Computed values

enargite-type copper thiophosphate was studied in hybrid DFT (HSE06), where its calculated least direct gap equals 2.36 eV. Sc<sub>2</sub>Zr<sub>3</sub>Ge<sub>4</sub> in Pnma, #62 was studied in DFT (r2SCAN), where its density equals 6.09 g/cm³, its energy above competing phases equals 30 meV/atom, its cohesive energy equals 5.41 eV/atom and its states at Fermi level equals 0.55 per eV per atom. Hf<sub>2</sub>MoIn in Fm-3m, #225 was studied in r²SCAN+rVV10, where its magnetic moment equals 0.00 μB/atom. rosiaite-type calcium metaantimonate was studied in a hybrid's calculation of manganese's light (HSE06 ΔSCF on r²SCAN+U's structure, scaled to measurement), where its energy of Mn²⁺'s emission equals 2.503 eV. Within RPBE, the (001) facet of Pd<sub>16</sub>B<sub>3</sub> in C2/c, #15 (remark: on the Pd8B side of (001), next to Pd) is found to have a barrier to splitting adsorbed O2 in RPBE of 0.233 eV and an energy of O2's fragments side by side in RPBE of -1.24 eV. Within DFT (PBEsol), ZrTaSi in I4/mmm, #139 is found to have a shear modulus of 65 GPa and a Young's modulus of 173 GPa. Within the study of adsorption in HSE06+D4 (starting from r²SCAN's structures), the (0001) facet of Hf<sub>4</sub>AlC<sub>3</sub> in P6<sub>3</sub>/mmc, #194 is found to have an adsorption energy of O by HSE06+D4 of -3.71 eV. The (11-20) facet of Ba<sub>12</sub>CaAu<sub>7</sub> in R-3, #148 was studied in RPBE (remark: on (11−20), next to Au and Ba), where its barrier to splitting gaseous H2 in RPBE equals 0.58 eV and its transition-state energy for splitting H2 in RPBE equals 0.58 eV.